First-principles data

[r²SCAN+U] K3Ni2O4 (P21/m, #11): calculated band gap = 0.96 eV
[HSE06] KPuBr4 (C2/m, #12): calculated band gap = 3.04 eV
[HSE06] SrCa3Mg4Si8O24 (P2, #3): calculated band gap = 6.96 eV
[HSE06] Cs3BiO4 (Imm2, #44): calculated band gap = 3.64 eV
[r2SCAN] Li8CuN3 (C2/m, #12): calculated band gap = 0.70 eV
[HSE06] Li6Fe5O12 (C2, #5): calculated band gap = 1.43 eV
[HSE06] C12H21NO2 (P-1, #2): calculated band gap = 4.24 eV
[HSE06] LiZrPdGa (F-43m, #216): calculated band gap = 1.11 eV
[r2SCAN] IrCu5 (C2/m, #12): calculated band gap = 0.00 eV
[HSE06] La4Ni3O10 (Cmce): calculated band gap = 0.00 eV
[HSE06] La8SiSe4S3 (R-3m, #166): calculated band gap = 0.00 eV
[HSE06] Ca6As2PI3 (C2/m, #12): calculated band gap = 2.24 eV
[HSE06] spinel CoFe2O4 (Fd-3m, #227): calculated band gap = 1.70 eV
[HSE06] YScWO6 (P-31c, #163): calculated band gap = 4.84 eV
[HSE06] BiB2O4(OH) (P31): calculated band gap = 5.14 eV [observed: band gap 4.28 eV (powder, 295 K, UV-Vis diffuse reflectance)]
[r²SCAN+rVV10] C7H6ClN5 (P21/c, #14): calculated band gap = 3.77 eV
[HSE06] GdSiBO5 (P31, #144): calculated band gap = 7.10 eV
[HSE06] LaAgPb (P63mc, #186): calculated band gap = 0.00 eV
[r2SCAN] Pd8BiTe2 (C2/m, #12): calculated band gap = 0.00 eV
[r2SCAN] MnCo5 (P-62m, #189): calculated band gap = 0.00 eV
[HSE06] AgCuZrS3 (Cmcm, #63): calculated band gap = 1.40 eV
[r²SCAN+rVV10] CePI (C2/m): calculated band gap = 0.44 eV
[r²SCAN+rVV10] Rb2Y2Se3S (P3m1): calculated band gap = 2.27 eV
[HSE06] LiBaTaS4 (P21/m, #11): calculated band gap = 3.07 eV